DFT results

Crystal; Space group; System; Method; Remark; Result; experiment
CaRu2PAs; I4mm; -; TPSS; -; density of states within about 0.2 eV of the Fermi level 0.289 states/eV per atom; -
MgPd; P4/mmm, No. 123; -; PBEsol; without LO-TO splitting; top optical phonon 258 cm⁻¹; -
NaNbSe2; P63/mmc; +1.2% biaxial strain in the (0001) plane; MACE-MPA-0 (machine-learned potential); -; volume 21 Å³ per atom; unstrained NaNbSe2 (P63/mmc): volume 20.10 Å³/atom (diffraction)
Ni₃Zr; Pm3̄m, No. 221; using the TiNi₃ cell parameters; PBEsol; -; bulk modulus 306 GPa; -
AuNa₂; I4/mcm, No. 140; -; MACE-MPA-0 (machine-learned potential); -; energy of formation -0.3 eV per atom; -
gadolinium dodecaboride (GdB₁₂); Fm3̄m, No. 225; +1% axial strain in the [110] direction; PBEsol; -; volume 8 Å³ per atom; -
Zn₃CaS₄; Amm2, No. 38; -; HSE06@PBE; -; calculated smallest direct gap 3.027 eV; -
ZrGe₂SiO₈; Pmmm, No. 47; -; rigid-ion Morse (force field); -; volume 10 Å³ per atom; -
ZnPbSeTe; P3m1; -; PBE; -; volume 34 Å³ per atom; -
Ir₂YSi₂; I4/mmm, No. 139; -; r2SCAN; -; density of states within about 0.2 eV of the Fermi level 0.308 states/eV per atom; -
ordered W₀.₅Mo₀.₅O₃; -; nanosheet; revTPSS; doubtful; electron affinity 6.9 eV; -
ordered Mg₀.₅Zn₀.₅O; P6̄m2, No. 187; -; PBE; -; energy of formation -2.0 eV per atom; -
wurtzite aluminum antimonide; P6₃mc, No. 186; -; revPBE; -; volume 31 Å³ per atom; AlSb (F-43m): volume 28.86 Å³/atom (diffraction)
Na₂Sb₄O₁₁; R3̄c, No. 167; +1% biaxial strain parallel to (101̄0); r2SCAN; -; volume 12 Å³ per atom; -
NbHf; C2/m, No. 12; -; MACE-MPA-0 (machine-learned potential); -; volume 20 Å³ per atom; -
FeNi₃; Fm3̄m, No. 225; -; PBE; -; "mean Fermi velocity 2.573 10⁵ m/s; largest spin moment on one atom 2.788 μB"; FeNi3 (Cu3Au type, Pm-3m): ordered moment 2.97 μB (for Fe, ordered, neutron diffraction)
ordered Si₀.₅Ge₀.₅; P3m1, No. 156; -1% axial strain in the [0001] direction; PBEsol; -; "lattice constant a 3.939 Å; lattice constant c 9.521 Å; density 3.923 g/cm³; mean distance to the nearest neighbour 2.382 Å; shortest distance from Si to its first shell of neighbours 2.341 Å; longest distance from Si to its first shell of neighbours 2.404 Å"; -
Zn₂Mg₅O₇; C2/m, No. 12; -; rigid-ion Morse (force field); -; bulk modulus 174 GPa; -
In₆Au₂GdNa₃; P6₃/mmc, No. 194; -; PBE+U; -; net moment 0.6 μB per atom; -
C₃Si₅; Amm2, No. 38; -; PET-OMAD-S (machine-learned potential); without LO-TO splitting; top optical phonon 829 cm⁻¹; -
Pt₄TiTe₆Se₄; P3m1, No. 156; -; LDA; -; density of states within about 0.4 eV of the Fermi level 0.395 states/eV per atom; -
AuIn; P4/mmm; -; PBEsol; -; energy of formation -0.1 eV per atom; AuIn (phase not stated): formation enthalpy -10.8 kcal/mol (298.15 K)
Zn₄Mg₂SSe₅; P3m1, No. 156; -; MACE-MPA-0+D3(BJ) (machine-learned potential); -; volume 23 Å³ per atom; -
orthorhombic chromium arsenide; -; -2.4% biaxial strain parallel to (100); PBE; -; volume 15 Å³ per atom; unstrained CrAs (Pnma): volume 15.57 Å³/atom (diffraction)